We ran DFT-PBEsol on Ruddlesden-Popper barium orthostannate [I4/mmm, tetragonal] (-0.8% uniaxial strain along [001]) and found that its lowest optical phonon at the zone centre (negative if imaginary) is 87.09 cm⁻¹, its mean lattice thermal conductivity at 300 K is 4.459 W/(m K), its lattice thermal conductivity across the c axis at 300 K is 4.647 W/(m K), its lattice thermal conductivity along the c axis at 300 K is 4.083 W/(m K) and its mean lattice thermal conductivity at 300 K with a single isotope of each element is 4.476 W/(m K).
When tetragonal diplatinum silicide (at 3 GPa) is calculated with DFT-PBEsol, the density of states within about 0.2 eV of the Fermi level is 0.247 states/eV per atom, the mean Fermi velocity is 10.47 10⁵ m/s, the Drude plasma energy (mean over directions) is 7.262 eV, the Drude plasma energy (in the basal plane) is 6.058 eV, the Drude plasma energy (along c) is 9.209 eV and the resistivity times mean free path, ρλ (mean over directions) is 10.85 10⁻¹⁶ Ω m².
We ran PET-MAD-S 1.6 (machine-learned potential) on NbTaC₂ [P4/mmm, tetragonal] and found that its shear modulus (Hill average) is 134.1 GPa, its Young's modulus (Hill average) is 337.9 GPa, its elastic constant C11 is 401.9 GPa, its elastic constant C12 is 231.9 GPa, its elastic constant C13 is 67.75 GPa and its elastic constant C33 is 574.8 GPa.
When fluorite-type PtGa2 [Fm-3m] is calculated with DFT-r2SCAN, the density of states within about 0.2 eV of the Fermi level is 0.352 states/eV per atom, the mean Fermi velocity is 11.40 10⁵ m/s, the Drude plasma energy (mean over directions) is 8.457 eV and the resistivity times mean free path, ρλ (mean over directions) is 8.156 10⁻¹⁶ Ω m².
We ran PET-OMAD-S (machine-learned potential) on TlAgSe₂ [I4̄2d, tetragonal] (remark: without LO-TO splitting) and found that its highest zone-center phonon frequency is 177 cm⁻¹.
When GaBPSb [P3m1, trigonal] (+4.5% biaxial strain in the (0001) plane) is calculated with GW (G0W0@PBEsol), the calculated band gap is 0.78 eV.
When α-tantalum metal is calculated with DFT-r2SCAN, the resistivity at 300 K is 14.3 μΩ cm. Measurements on Ta (Im-3m) find a resistivity of 12.4 μΩ cm (bcc, 293 K).
When CdBeSSe [P3m1, trigonal] (-3.6% biaxial strain in the (0001) plane, other dimensions held) is calculated with HSE06@PBE, the calculated band gap is 1.68 eV.
We ran DFT-PBEsol on IrCu [P4/mmm] and found that its volume is 12.9 Å³ per atom.
When tetragonal platinum monosulfide is calculated with revTPSS, the volume is 18.6 Å³ per atom. In experiments on it, the volume is 18.36 Å³/atom (diffraction).
We ran DFT (LDA) on iridium dioxide [P4₂/mnm, tetragonal] (at 9 GPa) and found that its density of states within about 0.2 eV of the Fermi level is 0.435 states/eV per atom.
We ran DFT-PBEsol on tetragonal CrB [I41/amd] and found that its density of states within about 0.2 eV of the Fermi level is 0.526 states/eV per atom, its shear modulus (Hill average) is 244.3 GPa, its Young's modulus (Hill average) is 585.1 GPa, its elastic constant C11 is 593.9 GPa, its elastic constant C12 is 199.2 GPa and its elastic constant C13 is 161.5 GPa.